Calculated properties

r2SCAN+D4 run on AuCN (P6mm, #183) finished: formation energy per atom = 0.36 eV atom⁻¹
DFT-PBEsol run on Ga2Sr (P6/mmm, #191) finished: room-temperature resistivity = 31.3 μΩ cm
DFT-r2SCAN run on CuNi3O4 (Cmmm) (remark: the magnetic order is undecided) finished: maximum local magnetic moment = 1.57 Bohr magnetons, μ_0M = 0.00 T, ferromagnetic stabilization energy relative to the lowest competing magnetic order = -78 meV per magnetic atom
DFT-r2SCAN run on GaPd2Nb2 (I4/mmm, #139) finished: magnetization M = 0.00 μB per atom
r2SCAN+rVV10 run on SnP2Se6 (Fdd2) finished: frequency of the lowest Γ-point optical mode = 22 cm-1, wavenumber of the highest vibrational mode at the Brillouin zone center with TO–LO splitting = 495 cm-1
r2SCAN+rVV10 run on SiICl (C2/m) finished: crystallographic density D_x = 3.24 g cm⁻³, formation energy ΔE_cp relative to the most competing phases = 66 meV atom⁻¹, E_coh = 3.26 eV atom⁻¹
r2SCAN+rVV10 run on NaNbN2 (R-3m) finished: magnetization M = 0.00 μB per atom
DFT-r2SCAN run on cubic double perovskite MoCaBa2O6 finished: V/N = 14.8 Å³/atom; vs measured: volume 14.71 Å³/atom (diffraction)
vdW-DF-cx run on NbO2Br (Ama2, #40) finished: crystallographic density D_x = 4.89 g cm⁻³, formation energy ΔE_cp relative to the most competing phases = -13 meV atom⁻¹
r2SCAN+rVV10 run on alpha-HgI2 finished: crystallographic density D_x = 6.25 g cm⁻³, E_coh = 1.54 eV atom⁻¹; vs measured: density 6360 kg/m³, or 6.36 g/cm³ (298 K), cohesive energy 1.31 eV per atom (heats of formation)
r2SCAN+rVV10 run on Y2CaTe3 (C2/m, #12) finished: formation energy per atom = -1.66 eV atom⁻¹
r2SCAN+rVV10 run on Y2GaS2 (P4/nmm) finished: spectral bandwidth of optical hyperbolicity = 0.98 eV, C* (CIE L*C*h) = 22, CIE 1976 lightness (L*) = 69, a* (+ red, − green) = 16, CIE 1976 colour parameter b* = 16, lowest principal plasma energy = 1.57 eV
DFT-r2SCAN run on AlInO3 (R3c, #161) finished: crystallographic density D_x = 6.20 g cm⁻³, formation energy ΔE_cp relative to the most competing phases = 60 meV atom⁻¹, E_coh = 5.42 eV atom⁻¹
DFT-HSE06 run on HgV2O6 (C2/m) finished: calculated band gap = 3.16 eV
DFT-r2SCAN run on Ru3YB2 (P6/mmm, #191) finished: r2SCAN resistivity of a square wire of width 8 nm at 300 K = 30.0 μΩ cm
DFT-PBEsol run on SrPd2Zn2 (I4/mmm) finished: magnetization M = 0.00 μB per atom